With DFT-PBEsol, we obtain for CdTi3C in Pm-3m a density of 6.049 g/cm³, a mean distance to the nearest neighbour of 2.269 Å, a lattice constant a of 4.190 Å and a mean distance from the Cd site to its 12 nearest neighbours of 2.963 Å. In experiments on it, a = 4.229 Å (cubic antiperovskite).

With DFT-PBEsol, we obtain for AlCuCoTi in P4mm a volume of 12.6 Å³/atom.

Calculations on wurtzite InN in P63mc (+3% biaxial strain in the (0001) plane, other dimensions held) with GFN1-xTB (tight binding) yield an energy relative to the unstrained cell of 15.93 meV/atom and a mean in-plane stress, positive in tension of 4.566 GPa.

With DFT-PBEsol, we obtain for δ-Ni2Al3 (+1% strain applied along the [0001] axis) a volume of 13.6 Å³/atom.

With DFT (LDA), we obtain for K4HI3 in Pm-3m an energy of formation of -1.32 eV/atom.

With GW (G0W0 from PBE), we obtain for B2AsSb in R3m (at 8 gigapascals) a computed band gap of 1.03 eV.

Calculations on Sb2AlNAs2 in I-4m2 with DFT (r2SCAN) yield a density of 5.069 g/cm³, a mean distance to the nearest neighbour of 2.367 Å, a lattice constant a of 4.168 Å, a lattice constant c of 16.38 Å and a mean distance from the Sb site to its 2 nearest neighbours of 2.262 Å.

With WC, we obtain for cubic diamond (C) (-1.6% equibiaxial strain in (001)) a computed band gap of 3.96 eV. Measurements on unstrained C (diamond, Fd-3m) find a band gap of 5.4 eV (300 K).

With DFT-PBEsol, we obtain for NiAs-type CuSn (-2% strain applied along the [0001] axis) a resistivity times mean free path, ρλ (in the basal plane) of 8.405 10⁻¹⁶ Ω m², a resistivity times mean free path, ρλ (along c) of 9.847 10⁻¹⁶ Ω m², an energy relative to the unstrained cell of 3.401 meV/atom and a uniaxial stress, positive in tension of -2.958 GPa.

With DFT-PBEsol, we obtain for AgZnPS4 in I-4 an energy of formation of -0.39 eV/atom.

Calculations on AlB2-type LuB2 with DFT-PBEsol yield a volume of 10.9 Å³/atom. In the lab, it shows a volume of 11.26 Å³/atom (diffraction).

Calculations on wurtzite ZnO with DFT (LDA) yield a hole mass (harmonic mean over directions) of 0.447 m_e. When it is measured, the hole mass is 0.59 m_e (overall value).

With DFT-PBEsol, we obtain for zincblende ZnSe a lattice constant a of 5.641 Å, a density of 5.342 g/cm³ and a mean distance to the nearest neighbour of 2.443 Å. When it is measured, a = 5.67 Å (cubic) and the density is 5.27 g/cm³ (zincblende).

With GFN1-xTB (tight binding), we obtain for zincblende AlAs in F-43m (+1.5% equibiaxial strain in (110)) a volume of 22.1 Å³/atom. In the lab, unstrained AlAs (F-43m) shows a volume of 22.67 Å³/atom (diffraction).

With AM05, we obtain for rocksalt NbC (+0.8% equibiaxial strain in (111)) a computed band gap of 0.00 eV. In the lab, unstrained NbC (Fm-3m) shows a band gap of 0 eV (a metal, no gap).

With PET-OMat-S (machine-learned potential), we obtain for antifluorite K2Se a volume of 38.9 Å³/atom. Experiment gives it a volume of 37.69 Å³/atom (diffraction).

With PET-OMAD-S (machine-learned potential), we obtain for Ba4SO3 in Pm-3m (remark: doubtful: the cell and its end members may not have kept one structure) an energy of mixing from BaS and BaO in the Fm-3m structure of 188.7 meV/atom.

Calculations on B1 BaSe (at 1 gigapascals) with DFT-PBEsol yield a volume of 34.4 Å³/atom. As measured, BaSe (Fm-3m) at ambient pressure has a volume of 35.94 Å³/atom (diffraction).

With DFT (LDA), we obtain for cubic BaCl2 in Fm-3m a volume of 30.3 Å³/atom. In the lab, it shows a volume of 32.95 Å³/atom (diffraction).

With GFN1-xTB (tight binding), we obtain for ordered In0.5Al0.5P in P3m1 a volume of 23.8 Å³/atom.

With DFT-PBEsol, we obtain for cubic Ca2Ge a computed band gap of 0.50 eV.

With DFT (LDA), we obtain for BeLiSb in P4/nmm an energy of formation of -0.24 eV/atom.

With DFT-PBEsol, we obtain for MgPdF6 in R-3 a volume of 12.1 Å³/atom. As measured, it has a volume of 12.06 Å³/atom (diffraction).

Calculations on NbN in P63mc with DFT-PBEsol (remark: without LO-TO splitting) yield a top optical phonon of 643 cm-1.